Crystal & Symmetry & Case & Method & Result & measured \\
\hline
LaYAl2O6 & Imm2 & uniaxially strained by +0.8% along [100] & HSE06@PBE & calculated smallest valence-to-conduction band gap at the same k-point 5.992 eV & - \\
CaZnV2O7 & C2 & - & r2SCAN & calculated smallest valence-to-conduction band gap at the same k-point 3.195 eV & - \\
BaB2O4 & R3c & +2% axial strain along [0001] at fixed cross-section & M11 & calculated smallest valence-to-conduction band gap at the same k-point 11.65 eV & - \\
CsLaCdSe3 & Cmcm & - & CAM-B3LYP & calculated smallest valence-to-conduction band gap at the same k-point 5.868 eV & - \\
KFeSe2 & C2/c & +1.5% biaxial strain in the (001) plane, other dimensions held & PBEsol & calculated smallest valence-to-conduction band gap at the same k-point 0.523 eV & - \\
Sn3PbO8 & Pm & +1% biaxial strain in the (001) plane & CAM-B3LYP & calculated smallest valence-to-conduction band gap at the same k-point 4.826 eV; median optical transition energy 12.50 eV & - \\
C22H14 & P-1 & at 1 GPa & HSE06+D3 & calculated smallest valence-to-conduction band gap at the same k-point 1.113 eV & C22H14 (P-1) at ambient pressure: optical gap 1.84 eV (single crystal, 20 K, transmission EELS) \\
Ti2P2O9 & P21/c & uniaxially strained by -1.6% along [010] & HSE06 & calculated smallest valence-to-conduction band gap at the same k-point 4.864 eV & - \\
Ba2PbS3 & P-3m1 & - & HSE06 & calculated smallest valence-to-conduction band gap at the same k-point 2.825 eV & - \\
C22H12N2O2S & P-1 & at 4 GPa & SCC-DFTB+LJ (tight binding) & calculated smallest valence-to-conduction band gap at the same k-point 1.352 eV & - \\
Cd3PbSeTe3 & P3m1 & - & evGW0@r2SCAN & calculated smallest valence-to-conduction band gap at the same k-point 1.531 eV & - \\
Ga2Al4AsSb5 & P3m1 & - & M08-SO & calculated smallest valence-to-conduction band gap at the same k-point 2.724 eV & - \\